γ-TiCu (P4/nmm), (100) surface, 6.2 Å film / DFT (PBE) / electron work function: 3.59 eV
barium hafnium nitride (BaHfN2) (R3m), (11-20) facet, film thickness 9.1 Å / HSE06 hybrid DFT / calculated band gap: 1.21 eV; vs measured: bulk BaHfN2 (P4/nmm): band gap 2.17 eV (polycrystal, optical absorption edge)
In2Al2P3As (Pm) / DFT (PBEsol) / mean bond length at the In site for 4-fold coordination: 2.531 Å
fcc Ca(110), film thickness 13.5 Å / PBE+D3(BJ) / electron work function: 2.80 eV; vs measured: Ca (Fm-3m): work function 2.9 eV (photoelectric, photocathode table)
intermetallic PtSn4(001) (Ccce), film thickness 13.1 Å / DFT-LDA / electronic DOS in a window of about ±0.2 eV centered on the Fermi energy: 0.487 states/eV per atom
magnesium silicide (Mg2Si) (Fm-3m) / DFT (PBE) / aggregate compressional wave velocity V_P: 7.653 km/s / transverse sound velocity v_t of the polycrystalline aggregate: 4.815 km/s / Debye temperature Θ_D from the average sound velocity: 568.1 K; vs measured: Debye temperature 450 K (300 K)
rutile WO2(001), film thickness 4.0 Å / DFT (PBEsol) / electronic DOS in a window of about ±0.2 eV centered on the Fermi energy: 0.282 states/eV per atom
tantalum oxide (Ta2O5) (Cmmm), substitutional nitrogen impurity at the oxygen site (site 2 of 3), 20% N-doped / MS2 / calculated gap between the highest occupied and lowest unoccupied levels: 0.000 eV
ordered Sc0.75Al0.25N (Pmmm), substitutional oxygen impurity at the nitrogen site (site 2 of 3), biaxially strained by +0.75% in the (100) plane ({110} in cubic notation), substituted fraction 1/16 / DFT-LDA (remark: doubtful: it includes the strain energy of another functional's geometry) / energy of substitution: -3.08 eV
In3Ga3Se5Te (Cm) / r²SCAN+D3(BJ) / average spacing between adjacent layers: 8.350 Å
ordered CuGa0.5Al0.5S2 (I-4), neutral copper antisite on the gallium site, 32-atom supercell / PBE+D4 (remark: doubtful: the moment doesn't fit the electron count, so bands are partly filled on this k-mesh) / total magnetic moment per cell: 0.592 Bohr magnetons / highest spin magnetic moment among all atomic sites: 0.056 Bohr magnetons
ordered Ta0.5Nb0.5P(110) (Pmm2), film thickness 8.2 Å / DFT (PBEsol) / surface energy γ: 2.57 J m-2
ordered InGa0.5Al0.5O3 (P-6m2), substitutional lead impurity at the indium site, 1 of 6 replaced / DFT (PBEsol) / length of lattice vector a: 3.316 Å / lattice parameter c: 12.06 Å / average of the 6 shortest interatomic distances from the doping site: 2.323 Å / lattice volume change on a per-atom basis: 2.078 %
ordered In0.25Ga0.25Al0.5As0.5Sb0.5 (Fmm2) / DFT (PBEsol) / mean atomic volume: 27.0 Å^3/atom
SnSi5 (Fmm2), neutral Si-on-Sn antisite (site 2 of 2), 36-atom cell / GLLB-SC (remark: doubtful) / calculated gap between the highest occupied and lowest unoccupied levels: 0.479 eV
yttrium indium nitride (YInN2) (R-3m) / PET-OMAD-S (machine-learned potential) / formation energy per atom: -0.88 eV/atom
B1 InN, neutral indium vacancy, supercell of 32 atoms, under indium-rich conditions / PW91 (remark: doubtful: it includes the strain energy of another functional's geometry) / formation energy E_f: 3.43 eV
gallium niobium oxide (GaNbO4) (C2/m) / HSE06@PBE / calculated minimum direct band gap: 5.851 eV
Ge (R-3m), neutral lattice vacancy, biaxially strained by +1.6% in the (111) plane, cell of 32 atoms / DFT (PBE) / mean outward displacement of first-shell atoms from the defect site: -0.153 Å / maximum change in position of a host atom: 0.249 Å
manganese iridium germanide (Mn2IrGe) (F-43m), (110) facet, film thickness 6.2 Å / DFT (PBEsol) / magnetization M: 1.61 μB/atom
ThRh2 (P63/mmc), (10-10) surface, 16.2 Å film / r2SCAN meta-GGA / calculated band gap: 0.00 eV
ordered Zr0.5Hf0.5S1.5Se0.5 (P3m1), substitutional bismuth impurity at the selenium site, 1 of 4 replaced / PET-MAD-S 1.6+D3(BJ) (machine-learned potential) / energy of substitution: 2.68 eV
SnSi4C2Ge3 (Cm), (010) surface, 3.6 Å film / r2SCAN meta-GGA (remark: doubtful: it includes the strain energy of another functional's geometry) / surface energy γ: 0.93 J m-2
cubic CdTe / PBE+D3(BJ) / G_H: 12.57 GPa / isotropic Young's modulus in the Voigt–Reuss–Hill (VRH) scheme: 34.08 GPa / elastic stiffness constant C11: 49.16 GPa / elastic stiffness constant C12: 34.57 GPa / elastic stiffness constant C44: 18.09 GPa / Voigt-Reuss-Hill Poisson ratio ν_VRH: 0.356; vs measured: shear modulus 14.2 GPa, Young's modulus 38.4 GPa, C11 53.5 GPa (300 K), C12 38.4 GPa (zincblende, 77 K), C44 19.6 GPa (zinc blende), Poisson's ratio 0.41 (zincblende)
CuAu-type NaBi / DFT (PBEsol) / length of lattice vector a: 3.386 Å / lattice parameter c: 4.844 Å / mass density: 6.935 g cm⁻³ / ⟨d_NN⟩: 3.386 Å / minimum interatomic distance: 3.386 Å; vs measured: a = 3.47, c = 4.81 Å (NaBi type), density 6.65 g/cm³ (X-ray)
nickel silicide (Ni2Si) (Fm-3m), neutral interstitial silicon, 24-atom supercell / r2SCAN meta-GGA / electronic DOS in a window of about ±0.4 eV centered on the Fermi energy: 0.566 states/eV per atom
indium gallium magnesium oxide (InGaMgO4) (R3m), neutral magnesium vacancy, 28-atom supercell / PBE+D3 / calculated largest E_g near the Fermi energy: 1.459 eV / calculated gap between the highest occupied and lowest unoccupied levels: 0.021 eV
fcc Al(110), film thickness 12.8 Å / PBEsol+D3(BJ) (remark: doubtful) / electronic DOS in a window of about ±0.2 eV centered on the Fermi energy: 0.433 states/eV per atom
MoSeTe (P-6m2), neutral molybdenum vacancy (next to 6 Se), 24-atom supercell / rev-vdW-DF2 (remark: doubtful: the moment doesn't fit the electron count, so bands are partly filled on this k-mesh) / total magnetic moment per cell: 1.435 Bohr magnetons / highest spin magnetic moment among all atomic sites: 0.222 Bohr magnetons
rutile SnO2 (P42/mnm), (001) surface, 4.9 Å film / DFT-LDA (remark: doubtful: it includes the strain energy of another functional's geometry) / surface energy γ: 2.53 J m-2
Ge2Bi2Se5 (P-3m1), sheet, 2 layers / rev-vdW-DF2 / ionization potential: 5.47 eV
ordered SnS1.75Se0.25 (R3m), substitutional gallium impurity at the tin site (next to 6 S), 1 of 8 replaced / DFT (PBEsol) (remark: doubtful: it includes the strain energy of another functional's geometry) / energy of substitution: 0.86 eV